Computed values

Crystal & Symmetry & System & Theory & Remark & Result & measured \\
\hline
KLaSn2O6 & Fm-3m & - & r2SCAN & - & ν$_{VRH}$ 0.258; longitudinal sound velocity v$_l$ (polycrystalline) 6.934 km/s; transverse wave speed c$_T$ in a polycrystalline solid 3.963 km/s; Debye temperature Θ$_D$ from the average sound velocity 553.4 K & - \\
ilmenite-type SnMnO$_3$ & R-3 & pressure: 9 GPa & PBEsol & - & lattice parameter a 5.301 angstrom; lattice parameter c 13.99 angstrom; calculated density 6.487 g/cm^3; mean nearest-neighbour distance 2.032 angstrom; minimum first-shell distance around Mn 2.060 angstrom; first-shell Mn bond distance (max.) 2.261 angstrom & SnMnO3 (R-3) at ambient pressure: a = 5.359, c = 14.505 Å (diffraction) \\
InGa5As6 & P3m1 & - & GFN1-xTB (tight binding) & - & bulk elastic modulus 59 GPa & - \\
SnTiSr$_2$O$_6$ & Fm-3m & - & PBE & doubtful: it includes the strain energy of another functional's geometry & formation energy per atom -2.6 eV atom⁻¹ & - \\
GaN & P6$_3$/mmc & - & PBE & - & calculated density 6.974 g/cm^3; mean nearest-neighbour distance 2.153 angstrom; lattice parameter a 3.006 angstrom; lattice parameter c 5.097 angstrom; minimum pair distance r$_{min}$ around Ga sites 2.153 angstrom & GaN (P63mc): density = 6.15 g/cm³ (298 K) \\
ε-SnCu$_3$ & Pmmn & - & LDA & - & density of states N(E) averaged over approximately E$_F$ ± 0.2 eV 0.252 states/eV per atom & - \\
vacancy-ordered double perovskite K$_2$TiCl$_6$ & - & - & LDA & - & theoretical direct band gap 1.872 eV & - \\
HfSTe & - & 2D sheet & PBE & without LO-TO splitting & highest Γ-point phonon frequency 283 cm^-1 & - \\
PdPt$_3$Ir$_2$Si$_3$ & Amm2 & - & r2SCAN & - & density of states N(E) averaged over approximately E$_F$ ± 0.2 eV 0.393 states/eV per atom & - \\
cubic ordered K$_{0.5}$Rb$_{0.5}$Au & Fm$\bar{3}$m & - & PBE & - & formation energy per atom -0.3 eV atom⁻¹ & - \\
ReSeTe & - & sheet & RPBE & doubtful & work function Φ 3.5 eV & - \\
Ge3SiO8 & R-3 & -2% biaxial strain in the (10-10) plane & r2SCAN & - & strain energy 14.18 meV/atom; average in-plane stress (tensile positive) -13.59 GPa & - \\
CoRuB$_2$ & I-4m2 & at the lattice parameters of FeCoB$_2$ & r2SCAN & - & density of states N(E) averaged over approximately E$_F$ ± 0.2 eV 0.532 states/eV per atom & - \\
InGaSSe & P-6m2 & -2% uniaxial strain along [0001] & PBE+D3(BJ) & - & lowest zone-center optical phonon frequency (negative if imaginary) 22.81 cm^-1 & - \\
Cd4PTe2Br & Pmm2 & - & PW91 & - & V/N 34 Å^3/atom & - \\
hexagonal CrSi$_2$ & - & -2.4% [0001] uniaxial strain & PET-MAD-S 1.6 (machine-learned potential) & - & lowest zone-center optical phonon frequency (negative if imaginary) 199.7 cm^-1 & - \\